Measurements on TeO2 (P41212) find a band gap of 3.58 eV (powder, 295 K, diffuse reflectance). G0W0 with spin-orbit coupling predicts that α-tellurium(IV) oxide in P4$_1$2$_1$2 has a computed band gap E$_g$ of 4.50 eV.
anisotropic Eliashberg theory in PBEsol gives La$_2$Mg in I4/mmm an anisotropic Eliashberg T$_c$ of 4.5 K.